[PBEsol] tetragonal YCuInAl4 in P4/mmm: volume = 18.5 Å³/atom
[SevenNet-l3i5 (machine-learned potential)] tetragonal ZrSiO4 in I41/amd, biaxially strained by +3% in the (110) plane: volume = 11.6 Å³/atom; vs lab value: unstrained ZrSiO4 (I41/amd): volume 10.88 Å³/atom (diffraction)
[PBEsol] monoclinic PdAl3 in P21/m: volume = 15.4 Å³/atom
[PET-OMat-S (machine-learned potential)] orthorhombic Ba2Pd3P in Pmm2: volume = 26.0 Å³/atom
[PET-OMAD-S (machine-learned potential)] RuIrGa2 in Fm-3m: volume = 13.5 Å³/atom
[HISS] orthorhombic Ga2AlAs3 in F222: volume = 18.4 Å³/atom
[r2SCAN] Cu2CdSnTe4 in I-42m, +0.75% uniaxial strain along [100]: volume = 30.3 Å³/atom
[HSE06] monoclinic Ca2Zn3Al in Cm: volume = 22.0 Å³/atom